First-principles data

* SrLaFe2O6 (P4/mmm), +1% uniaxial strain along [001]: PBEsol volume per atom 11.1 Å³ per atom
* orthorhombic tantalum(V) oxide (#55): PBE volume per atom 18.0 Å³ per atom [experimental value: Ta2O5 (Pmmm): volume = 12.73 Å³/atom (diffraction)]
* orthorhombic NbTi3C2Si2 (#25), -0.5% biaxial strain in the (010) plane: PBEsol volume per atom 13.4 Å³ per atom
* monoclinic SnPbGe2Se4 (#6), +2.25% biaxial strain in the (001) plane: rVV10 volume per atom 28.3 Å³ per atom
* α-AuTi3: PBEsol volume per atom 16.2 Å³ per atom [experimental value: volume = 17.83 Å³/atom (diffraction)]
* monoclinic Cd3ZnSe2Te2 (#8), -3% uniaxial strain along [001]: PBE volume per atom 30.8 Å³ per atom
* Fe (I4/mmm): WC volume per atom 10.4 Å³ per atom [experimental value: Fe (Im-3m): volume = 11.84 Å³/atom (diffraction)]
* CsCl-type LuIr, +1% biaxial strain in the (001) plane: PBEsol volume per atom 18.4 Å³ per atom [experimental value: unstrained LuIr (Pm-3m): volume = 18.50 Å³/atom (diffraction)]
* Cu2NiO4 (Imma), -0.5% biaxial strain in the (001) plane: PBE volume per atom 10.1 Å³ per atom
* tetragonal MgHgZn2Te4 (#115): PBE+D3 volume per atom 30.9 Å³ per atom
* ZnCo2S4 (Fd-3m), -1.2% biaxial strain in the (110) plane: PBEsol volume per atom 15.0 Å³ per atom
* GeHf3O8 (C2/m): PET-MAD-S 1.6+D3(BJ) (machine-learned potential) volume per atom 11.6 Å³ per atom
* tetragonal WCoAs (#129): LDA volume per atom 13.0 Å³ per atom
* tetragonal Ta4PBr (#99): vdW-DF-cx volume per atom 18.5 Å³ per atom
* orthorhombic HfTi3Si4 (#47), -0.5% biaxial strain in the (001) plane: PBE volume per atom 15.3 Å³ per atom
* trigonal Ge2Sc2Te5 (#164): rVV10 volume per atom 29.8 Å³ per atom